r²SCAN+rVV10 gives titanium tantalum sulfide (TiTaS4) (space group P2/m) a theoretical electronic band gap of 0.00 eV.
DFT (r2SCAN) gives LiAlO2 (space group C2/m) a theoretical electronic band gap of 7.29 eV.
DD-r²SCANH with spin-orbit coupling predicts that NaGaBr2Cl2 (space group Cmcm) has a theoretical electronic band gap of 6.17 eV.
DFT (PBE) gives uranium aluminum carbide (U2Al3C4) (space group P63/mmc) a theoretical electronic band gap of 0.00 eV.
When OsP4 (r, CdP4 type, P21/c) is measured, the band gap is 0.4 eV (powder, 300 to 500 K, thermal gap, twice the resistivity activation energy, resistivity vs temperature). hybrid DFT (HSE06) predicts that osmium phosphide (OsP4) (space group C2/c) has a theoretical electronic band gap of 1.28 eV.
r²SCAN+rVV10 predicts that titanium tantalum telluride (TiTaTe4) (space group P-31m) has a theoretical electronic band gap of 0.00 eV.
hybrid DFT (HSE06) predicts that PbLuAuSe3 (space group Cmcm) has a theoretical electronic band gap of 1.30 eV.
In the lab, SbSiTe3 (R-3) shows a band gap of 0.6 eV (powder, optical absorption edge). hybrid DFT (HSE06) gives SbSiTe3 (space group R-3) a theoretical electronic band gap of 0.93 eV.
DFT (r2SCAN) predicts that lanthanum ruthenium rhodium phosphide (LaRuRhP2) (space group P4/nmm) has a theoretical electronic band gap of 0.00 eV.
r²SCAN+U gives cobalt fluoride (Co3F8) (space group P-1) a theoretical electronic band gap of 1.21 eV.
hybrid DFT (HSE06) predicts that Ba4FeO5 (space group Pmmm) has a theoretical electronic band gap of 1.52 eV.
r²SCAN+rVV10 gives NaOH (space group P213) a theoretical electronic band gap of 4.40 eV.
r²SCAN+U predicts that MgV4O5 (space group R3m) has a theoretical electronic band gap of 1.60 eV.
In experiments on LiZnN (F-43m), the band gap is 1.91 eV (at an unstated temperature). hybrid DFT (HSE06) predicts that half-Heusler LiZnN has a theoretical electronic band gap of 1.90 eV.
DD-r²SCANH gives ordered K0.5Li0.5F (space group Pna21) a theoretical electronic band gap of 12.70 eV.
hybrid DFT (HSE06) predicts that RbZn4SbAs2 (space group P4/mmm) has a theoretical electronic band gap of 0.36 eV.